Calculated properties

CoSbAsO6 in P-31c, at 600 K by r²SCAN+U -> lattice thermal conductivity along the a axis within a single 100 nm grain 4.8 W m⁻¹ K⁻¹, intragranular κ_lat along the b axis (grain size 100 nm) 4.8 W m⁻¹ K⁻¹, c-axis lattice thermal conductivity of a single 100 nm grain 3.0 W m⁻¹ K⁻¹
rhombohedral Sr2YSbO6 in #148 by DFT (r2SCAN) -> average vibrational frequency of the strontium atoms 120 cm-1, average vibrational frequency of the yttrium atoms 214 cm-1, average vibrational frequency of the antimony atoms 251 cm-1, average vibrational frequency of the oxygen atoms 397 cm-1
trigonal LaInTeO6 in #149, electrons in the conduction band by HSE06+SOC -> absolute Seebeck coefficient S(T = 300 K) at doping level N = 1e+18 cm⁻³ -398 μV/K, absolute Seebeck coefficient S(T = 300 K) at doping level N = 1e+19 cm⁻³ -208 μV/K, absolute Seebeck coefficient S(T = 300 K) at doping level N = 1e+20 cm⁻³ -66 μV/K
monoclinic AuS in #12, electrons in the conduction band by HSE06+SOC -> max. power factor/τ (T = 300 K) 12 ×10¹⁰ W/(m K² s), max. power factor/τ (T = 600 K) 28 ×10¹⁰ W/(m K² s), max. power factor/τ (T = 900 K) 47 ×10¹⁰ W/(m K² s)
LiMgVO4 in Cmcm by DFT (r2SCAN) -> average volume per atom 10.7 Å^3/atom [measured: volume = 10.80 Å³/atom (293 K, diffraction)]
orthorhombic MgZnS2 in #33 by hybrid DFT (HSE06) -> electronic part of the relative permittivity (ε_el) 4.34, real part of the refractive index 2.08, optical anisotropy Δn 0.023, below-bandgap Fresnel reflectance 0.124, electronic polarizability volume 10.6 Å³ per formula unit
Ba3SrSb2O9 in P-1 by DFT (r2SCAN) -> F_vib(50 K) 54 meV atom⁻¹, F_vib(100 K) 51 meV atom⁻¹, F_vib(200 K) 36 meV atom⁻¹, F_vib(298 K) 13 meV atom⁻¹, F_vib(600 K) -96 meV atom⁻¹, F_vib(1000 K) -297 meV atom⁻¹
rhombohedral CoSc7Br12 in #148, hole-type charge carriers by HSE06+SOC -> absolute Seebeck coefficient S(T = 900 K) at doping level N = 1e+18 cm⁻³ 241 μV/K, absolute Seebeck coefficient S(T = 900 K) at doping level N = 1e+19 cm⁻³ 266 μV/K, absolute Seebeck coefficient S(T = 900 K) at doping level N = 1e+20 cm⁻³ 336 μV/K, absolute Seebeck coefficient S(T = 900 K) at doping level N = 1e+21 cm⁻³ 181 μV/K
triclinic LiLa2VO6 in #2 by DFT (r2SCAN) -> wavenumber of the highest-lying longitudinal polar phonon 947 cm-1
Na4CuAuAs2 in C2/m by DFT (r2SCAN) -> average on-site force constant of Na 30 N/m, average on-site force constant of Cu 92 N/m, average on-site force constant of Au 99 N/m, average on-site force constant of As 110 N/m
ZnAlON in Pmc21 by DFT (r2SCAN) -> Fröhlich α (electrons) 0.938, polaron binding energy for electrons 72 meV, electron polaron mass 0.33 m₀, Fröhlich electron-phonon coupling parameter for holes 1.83, binding energy of the hole polaron 143 meV, m* (hole polaron) 1.5 m₀
monoclinic Cu2ZnSiTeS3 in #8, hole-type charge carriers by HSE06+SOC -> absolute Seebeck coefficient S(T = 900 K) at doping level N = 1e+18 cm⁻³ 725 μV/K, absolute Seebeck coefficient S(T = 900 K) at doping level N = 1e+19 cm⁻³ 527 μV/K, absolute Seebeck coefficient S(T = 900 K) at doping level N = 1e+20 cm⁻³ 329 μV/K, absolute Seebeck coefficient S(T = 900 K) at doping level N = 1e+21 cm⁻³ 137 μV/K
orthorhombic AgBiSe3 in #63 by r²SCAN+rVV10 -> average vibrational frequency of the silver atoms 79 cm-1, average vibrational frequency of the bismuth atoms 60 cm-1, average vibrational frequency of the selenium atoms 117 cm-1
monoclinic Sb2S3 in #14 by r²SCAN+rVV10 and r²SCAN -> Fröhlich α (electrons) 1.04, polaron binding energy for electrons 32 meV, electron polaron mass 0.90 m₀, Fröhlich electron-phonon coupling parameter for holes 1.14, binding energy of the hole polaron 35 meV, m* (hole polaron) 1.1 m₀
double perovskite Sr2CoNbO6 in #225, hole-type charge carriers by r²SCAN+U+SOC -> absolute Seebeck coefficient S(T = 900 K) at doping level N = 1e+18 cm⁻³ 926 μV/K, absolute Seebeck coefficient S(T = 900 K) at doping level N = 1e+19 cm⁻³ 727 μV/K, absolute Seebeck coefficient S(T = 900 K) at doping level N = 1e+20 cm⁻³ 529 μV/K, absolute Seebeck coefficient S(T = 900 K) at doping level N = 1e+21 cm⁻³ 330 μV/K
monoclinic Ba2GeTe2Se2 in #11 by r²SCAN+SOC (remark: The undoped crystal's own electrons and holes change the coefficient by 10 μV/K or more up to 10¹⁸ per cm³ at 900 K, and the second set's often at heavier doping and lower temperature too. Those values hang on the gap, and on giving electrons and holes the same relaxation time. r2SCAN usually makes a gap too narrow. HSE06 gives these bands a gap of 1.42 eV) -> relaxation-time-normalized electrical conductivity of the undoped crystal at 600 K 0.00029 ×10¹⁸ per Ω m s, relaxation-time-normalized electrical conductivity of the undoped crystal at 900 K 0.013 ×10¹⁸ per Ω m s